DFT results

We ran r2SCAN on ThCN (space group No. 12) and found that its incompressibility is 106 GPa. When CaMn3O4 (space group Pmn21) is calculated with r2SCAN, the incompressibility is 109 GPa. We ran r2SCAN on Mo3Co (space group Pm-3n) and found that its incompressibility is 249 GPa. When SnGaSb (space group No. 194) is calculated with r²SCAN+rVV10, the incompressibility is 49 GPa. We ran r2SCAN on Fe₆TeO₁₂ (space group No. 148) and found that its incompressibility is 147 GPa. We ran r²SCAN+rVV10 on SnGe₃Te₄ (space group No. 160) and found that its incompressibility is 34 GPa. In experiments on SnGe3Te4 (alloy, R3m), the bulk modulus is 34 GPa (resonant ultrasound spectroscopy at room temperature). We ran r2SCAN on Nb2VO3 (space group P4mm) and found that its incompressibility is 229 GPa. When Al₉Fe₄ (space group No. 123) is calculated with r2SCAN, the incompressibility is 101 GPa.